{"formula": "rhombohedral BaPdZnAl", "sg": "R3m, No. 160", "xc": "rev-vdW-DF2", "average DOS within approximately ±0.2 eV of the Fermi level [states/eV per atom]": 0.767, "average electron speed at the Fermi level [10⁵ m/s]": 4.782}
{"formula": "Sc4AsS4", "sg": "I4/m", "xc": "HISS+SOC", "average DOS within approximately ±0.2 eV of the Fermi level [states/eV per atom]": 0.232}
{"formula": "monoclinic NbAl5", "sg": "Cm, No. 8", "xc": "LDA (VWN)", "average DOS within approximately ±0.2 eV of the Fermi level [states/eV per atom]": 0.390}
{"formula": "rhombohedral Sn3C6Si", "sg": "R3m, No. 160", "xc": "r²SCAN+rVV10", "average DOS within approximately ±0.2 eV of the Fermi level [states/eV per atom]": 0.085}
{"formula": "bcc tantalum", "case": "-1.5% biaxial strain in the (111) plane, other dimensions held", "experimental value": "unstrained Ta (Im-3m): plasma energy = 7.2 eV (295 K, Drude fit), plasma energy = 6.2 eV", "xc": "MS-B86bl", "average DOS within approximately ±0.2 eV of the Fermi level [states/eV per atom]": 1.287, "average electron speed at the Fermi level [10⁵ m/s]": 6.286, "intraband plasma frequency ω_p (isotropic average) [eV]": 9.445, "intraband plasma frequency ω_p (E ∥ ab) [eV]": 9.443, "ω_p ∥ c [eV]": 9.448, "directionally averaged resistivity–mean free path product [10⁻¹⁶ Ω m²]": 4.003}
{"formula": "tetragonal Sc2PN", "sg": "P4/mmm, No. 123", "case": "at 3 GPa", "xc": "MS-PBEl", "average DOS within approximately ±0.2 eV of the Fermi level [states/eV per atom]": 0.063}
{"formula": "monoclinic PdAl3", "sg": "P21/m, No. 11", "xc": "HISS", "remark": "doubtful: the k-mesh, or the interpolation on it, may be too coarse", "average DOS within approximately ±0.2 eV of the Fermi level [states/eV per atom]": 0.220}
{"formula": "MgGdPtGe2", "sg": "I-4m2", "xc": "r²SCAN+SOC", "average DOS within approximately ±0.2 eV of the Fermi level [states/eV per atom]": 0.216, "maximum local spin moment [Bohr magnetons]": 6.803, "maximum on-site orbital magnetic moment (absolute value) [Bohr magnetons]": 0.005}